DFT results

Task: estimate the DFT-PBE result for PtNi3Al4 (P4/mmm) (+2.4% biaxial strain in the (001) plane) (remark: doubtful).
Answer: strain energy 3.216 meV atom⁻¹

Q: What does PET-MAD-S 1.6 (machine-learned potential) give for 2H-SiC (P63mc)?
A: The formation energy per atom is -0.33 eV atom⁻¹.
Measurements on SiC (β, F-43m) find a formation enthalpy of -65 kJ/mol (298.15 K).

Task: estimate the DFT-PBEsol result for CoPtNi3Al3 (Pm).
Answer: lattice parameter along the a axis 6.266 angstrom, unit-cell edge length b 2.769 angstrom, c-axis length 6.271 angstrom, crystallographic density D_x 8.937 g/cm3, avg. NN distance r_NN 2.439 angstrom and angle between the a and c axes of the conventional cell 119.2 °

Q: What does PBE0@PBE give for Ge2SiN4 (P21/m) (biaxially strained by +0.75% in the (001) plane)?
A: The calculated min. direct gap is 5.168 eV.

Q: What does DFT-PBEsol give for Sr2GaSbO6 (P4/mbm)?
A: The conduction-band effective mass is 0.27 m₀.

Q: What does revPBE give for a two-dimensional structure of lead(II) selenide (PbSe) (ε_yy = +1%, other strain components zero, y in-plane and ⊥ shortest lattice vector)?
A: The hole conductivity effective mass (directional harmonic mean) is 0.128 m₀.

Q: What does PET-MAD-S 1.6 (machine-learned potential) give for NaAsNCl (R3m)?
A: The C11 is 24.26 GPa, the C12 is 134.5 GPa, the C13 is 31.07 GPa, the C33 is 105.2 GPa and the C44 is 35.99 GPa.

Q: What does DFT-PBE give for BaSr2Ti3O9 (P-3m1) (biaxially strained by +2% in the (0001) plane)?
A: The out-of-plane strain normal to (0001) is -1.089 %.

Task: estimate the DFT (LDA) result for rhombohedral LaAlO3 (R-3c) (+3% biaxial strain in the (11-20) plane, other dimensions held).
Answer: avg. NN distance r_NN 2.033 angstrom, d_min(Al–first shell) 1.913 angstrom and distance from aluminum to the furthest atom in its first coordination sphere 1.932 angstrom

Task: estimate the revPBE result for CaGaGeH (P3m1) (biaxially strained by +2% in the (0001) plane).
Answer: conduction-band effective mass 0.21 m₀

Task: estimate the DFT-r2SCAN result for Si7Ge3Sn4 (R3m) (at a pressure of 1.5 GPa) (remark: doubtful).
Answer: D(E) averaged from about 0.4 eV below to about 0.4 eV above E_F 0.095 states/eV per atom

Task: estimate the DFT-PBE result for cubic lithium sulphide (biaxially strained by +2.4% in the (110) plane).
Answer: calculated min. direct gap 3.980 eV

Q: What does DFT-PBE give for Ta2WN3 (P-62m)?
A: The D(E) averaged from about 0.2 eV below to about 0.2 eV above E_F is 0.498 states/eV per atom, the G_VRH is 136.4 GPa, the isotropic Young's modulus in the Voigt–Reuss–Hill (VRH) scheme is 357.5 GPa, the C11 is 466.8 GPa, the C12 is 255.8 GPa and the C13 is 196.2 GPa.

Q: What does DFT-PBEsol give for ScCd2 (P6/mmm) (at 3 GPa) (remark: without LO-TO splitting)?
A: The highest-frequency Γ mode without LO–TO splitting is 182 cm⁻¹.

Q: What does MACE-MPA-0 (machine-learned potential) give for Pb6SSe4Te (P-6m2)?
A: The lowest zone-center optical phonon frequency (negative if imaginary) is -40.61 cm⁻¹.

Task: estimate the DFT-PBEsol result for Ge2ZrSiO6 (Pmm2) (on the lattice of Ge2ZrTiO6).
Answer: hole conductivity effective mass (directional harmonic mean) 0.690 m₀

Task: estimate the PBE+U result for CaNb5VO16 (Amm2).
Answer: maximum spin magnetic moment on a single atom 0.000 Bohr magnetons

Task: estimate the DFT (LDA) result for Mo2S3Se (P3m1).
Answer: calculated bandgap energy 0.62 eV
In the lab, Mo2S3Se (alloy, P63/mmc) shows an optical gap of 1.79 eV (1 layer, photoluminescence).

Q: What does r2SCAN+rVV10 give for NbW3S3Se5 (Cm) (-1.5% uniaxial strain along [001]) (remark: doubtful)?
A: The D(E) averaged from about 0.4 eV below to about 0.4 eV above E_F is 0.254 states/eV per atom.

Q: What does SCAN give for Li4TeSeO8 (Amm2) (+3% biaxial strain in the (001) plane)?
A: The calculated bandgap energy is 3.02 eV.

Task: estimate the WC result for SnGeSe2 (Pmn21) (-0.8% biaxial strain in the (010) plane) (remark: doubtful: the gap is so narrow that the bands may be inverted).
Answer: hole conductivity effective mass (directional harmonic mean) 0.207 m₀

Task: estimate the PBE0@PBE result for Zn2HfPbO6 (R3).
Answer: calculated bandgap energy 4.01 eV

Task: estimate the MACE-MPA-0 (machine-learned potential) result for RuRh (C2/m).
Answer: formation energy per atom 0.05 eV atom⁻¹

Q: What does DFT-PBE give for potassium tetrabromopalladate (K2PdBr4) (P4/mmm)?
A: The cell volume per atom is 36.3 Å³ per atom.
Measurements on K2PdBr4 (P4/mmm) find a volume of 33.79 Å³/atom (diffraction).

Q: What does DFT-PBE give for Co4SiGe3 (Cm)?
A: The D(E) averaged from about 0.2 eV below to about 0.2 eV above E_F is 0.530 states/eV per atom.

Task: estimate the DFT-PBEsol result for Zn3In2GeO8 (Cm).
Answer: crystallographic density D_x 6.296 g/cm3, avg. NN distance r_NN 1.953 angstrom, lattice parameter along the a axis 17.21 angstrom, unit-cell edge length b 3.320 angstrom, c-axis length 5.817 angstrom and angle between the a and c axes of the conventional cell 96.34 °

Task: estimate the DFT-PBEsol result for 1T-iron(II) chloride (relaxed from the octahedral 1T phase).
Answer: D(E) averaged from about 0.2 eV below to about 0.2 eV above E_F 0.757 states/eV per atom, mean Fermi speed 1.585 10⁵ m/s, degree of spin polarisation around E_F -100 % and maximum spin magnetic moment on a single atom 3.422 Bohr magnetons
Experimentally, FeCl2 (hexagonal, R-3m) has an ordered moment of 4.4 μB (for Fe, neutron diffraction).

Q: What does rev-vdW-DF2 give for WTaSe4 (P-6m2)?
A: The D(E) averaged from about 0.2 eV below to about 0.2 eV above E_F is 0.446 states/eV per atom.

Q: What does DFT-PBEsol give for ZrW2MoN4 (P2/m) (biaxially strained by -3% in the (001) plane)?
A: The distance from zirconium to the furthest atom in its first coordination sphere is 2.229 angstrom and the out-of-plane strain normal to (001) is 1.587 %.

Task: estimate the GFN1-xTB (tight binding) result for ordered W0.75Mo0.25Se2 (Imm2) (under uniaxial strain of -1.5% in the [001] direction).
Answer: calculated bandgap energy 1.46 eV

Q: What does DFT-PBE give for defect chalcopyrite cadmium gallium telluride (I-4) (remark: doubtful)?
A: The static dielectric constant ε_0 is 13.2.

Q: What does DFT-HSE06 give for elemental selenium (Se) (R-3)?
A: The calculated min. direct gap is 2.301 eV.
Experiment gives Se (P3221) a smallest direct gap of 1.95 eV (at an unstated temperature).